BEEF-vdW run on YbTe (Fm-3m) finished: incompressibility = 32 GPa; vs expt.: bulk modulus = 46 GPa (powder, high-pressure X-ray diffraction)
optB86b-vdW run on calcite-type FeCO3 (remark: in its own antiferromagnetic order) finished: magnetic moment = 0.0 μB per atom
rev-vdW-DF2 run on tetragonal Fe2B finished: atomic volume = 9 Å³ per atom; vs expt.: volume = 9.24 Å³/atom (diffraction)
RPBE run on 312 MAX phase Ti3GeC2 finished: a-axis lattice constant = 3.116 Å, length of lattice vector c = 18.034 Å; vs expt.: a = 3.087 Å (powder, X-ray diffraction)